Simulation summary

Ta5Ge3 in #140 / OFR2 / lattice constant a 6.602 Å / unit-cell edge length c 11.963 Å; vs observed: a = 6.6, c = 12.01 Å (α, tetragonal)
chalcopyrite silver gallium telluride / vdW-DF-cx / volume per atom 30.2 Å3/atom; vs observed: volume = 29.51 Å³/atom (diffraction)
MgNi3C in Pm-3m / MS2 / formation energy per atom -0.01 eV per atom
scheelite-type lead tungstate / r2SCAN+D3 (remark: D3 may have made this false) / ε_inf 4.63; vs observed: electronic permittivity = 4.3 (single crystal, in the basal plane, 293 K, infrared reflectivity oscillator fit)
spinel cadmium indate, at the r2SCAN geometry / G0W0 from HSE06 / calculated minimum direct energy gap 3.35 eV
Fe2VSn in Fm-3m / vdW-DF-cx / volume per atom 13.1 Å3/atom; vs observed: volume = 13.23 Å³/atom (diffraction)
Cs2Ag2TiS4 in #132, geometry optimized at the r²SCAN+rVV10 level / r2SCAN0 / calculated E_gap 3.23 eV; vs observed: band gap = 2.44 eV (optical absorption)
half-Heusler titanium cobalt antimonide / vdW-DF-cx / K0 155 GPa
NaV2O4 in #15 / revPBE / total magnetic moment per atom 0.43 μ_B/atom
pyrochlore Sn2Ta2O7 / r²SCAN / lattice constant a 10.629 Å; vs observed: a = 10.57 Å (sukulaite)
LaPt in #63 / revPBE+D3 / formation energy per atom -1.04 eV per atom; vs observed: formation enthalpy = -199 kJ/mol (298 K, high temperature calorimetry)
YCu2 in Imma / revPBE / formation energy per atom -0.27 eV per atom
orthorhombic perovskite strontium plumbate / r2SCAN+D4 / calculated E_gap 1.02 eV; vs observed: band gap = 1.76 eV (optical)
platinum / revPBE+D3 / elastic constant C33 361 GPa / elastic constant C44 82.7 GPa / elastic constant C66 82.7 GPa; vs observed: C44 = 76.5 GPa (fcc)
ZnMn2O4 in I41/amd / optB86b-vdW / lattice constant a 5.706 Å / unit-cell edge length c 9.273 Å; vs observed: a = 8.087 Å (tetragonally distorted spinel)
cotunnite-type calcium hydride in #62 / vdW-DF2 / lattice constant a 5.973 Å / lattice parameter b 3.585 Å / unit-cell edge length c 6.847 Å; vs observed: a = 5.925, b = 3.581, c = 6.776 Å (diffraction, on the paper's own axes)
cubic Laves phase NbCo2 / r²SCAN / volume per atom 13.0 Å3/atom; vs observed: volume = 12.95 Å³/atom (diffraction)
ytterbium hexaboride in #221 / r2SCAN0 / Debye temperature 648 K; vs observed: Debye temperature = 265 K (298 K, from elastic constants, derived from measured elastic constants)
layered lithium cobalt oxide / GGA-PBEsol / lattice constant a 2.816 Å / unit-cell edge length c 13.799 Å; vs observed: a = 2.816, c = 14.05 Å (layered α-NaFeO2 type (HT), powder, hydrothermally synthesised, XRD)
magnesium bromide in #164 / BLYP (remark: it relaxed far from the starting structure) / volume per atom 50.0 Å3/atom
Mn3Al2Si3O12 in #230 / r2SCAN+D4 (remark: in its own antiferromagnetic order) / total magnetic moment per atom 0.00 μ_B/atom
Ti2AlC MAX phase in P63/mmc / BLYP (remark: the same as without the splitting, since it is a metal in BLYP) / maximum phonon frequency at Γ with the non-analytical term correction 602 cm⁻¹
chromium hexacarbonyl in #62 / revPBE (remark: it relaxed far from the starting structure) / formation energy per atom -0.78 eV per atom
Sm4GaSbS9 in #41 / LDA / lattice constant a 13.436 Å / lattice parameter b 13.693 Å / unit-cell edge length c 13.983 Å; vs observed: a = 13.64, b = 13.983, c = 14.166 Å (293 K, diffraction, on the paper's own axes)
rutile-type manganese(II) fluoride / r2SCAN0 / elastic constant C33 180 GPa / elastic constant C44 30.8 GPa / elastic constant C66 77.5 GPa; vs observed: C33 = 165.3 GPa (295 K, average of earlier room-temperature measurements), C44 = 30 GPa (rutile, single crystal, ultrasonic light diffraction), C66 = 72.08 GPa (rutile, single crystal, 300 K, ultrasonic velocity)
orthorhombic divanadium carbide / HSEsol / lattice constant a 4.418 Å / lattice parameter b 5.719 Å / unit-cell edge length c 4.908 Å; vs observed: a = 4.57, b = 5.742, c = 5.026 Å (diffraction, on the paper's own axes)
AlB2-type LuB2 in P6/mmm / RPBE / volume per atom 11.4 Å3/atom; vs observed: volume = 11.26 Å³/atom (diffraction)
zincblende mercury telluride / optB86b-vdW / K0 38 GPa; vs observed: bulk modulus = 43 GPa (zincblende)
perovskite potassium zinc fluoride in #221 / r2SCAN0 / static εr 8.0; vs observed: static permittivity = 8.6 (single crystal, infrared reflectivity at room temperature)
modified-fluorite ruthenium dioxide / revPBE / isotropic shear modulus 144 GPa / polycrystalline elastic modulus E 367 GPa / Poisson coefficient ν in the isotropic approximation 0.270 / elastic constant C11 442 GPa / elastic constant C12 177 GPa / elastic constant C13 177 GPa
hexagonal La2O2S in P-3m1 / AM05 / volume per atom 19.3 Å3/atom; vs observed: volume = 19.70 Å³/atom (diffraction)
RbOs2O6 β-pyrochlore / PBE0 / spin moment at the Os site 1.00 μ_B